Computed values

Compound & Symmetry & System & Functional & Remark & Magnetization M [μB/atom] & experiment \\
\hline
caesium tetrachlorocuprate & Pnma & - & DFT (PBEsol) & in its own antiferromagnetic order & 0.0 & Cs2CuCl4 (I4/mmm): saturation moment per atom 0.1457 μB (along c, 2 K, magnetometry) \\
CeRhIn5 intermetallic & P4/mmm & - & r2SCAN+rVV10 & in its own antiferromagnetic order & 0.0 & - \\
Eu3Sb4S9 & Pnma & - & hybrid DFT (HSE06) & - & 1.3 & - \\
half-Heusler MnIrSn & - & - & LAK & in its own antiferromagnetic order & 0.0 & - \\
NaCl-type thulium(II) telluride & - & 4f electrons in the valence & LDA+U & - & 0.5 & - \\
covellite cupric sulfide & - & - & rev-vdW-DF2 & - & 0.0 & - \\
GaNb4S8 & F-43m & - & vdW-DF-cx & - & 0.0 & - \\
Magnéli phase V5O9 & P-1 & - & r2SCAN0 & - & 0.5 & - \\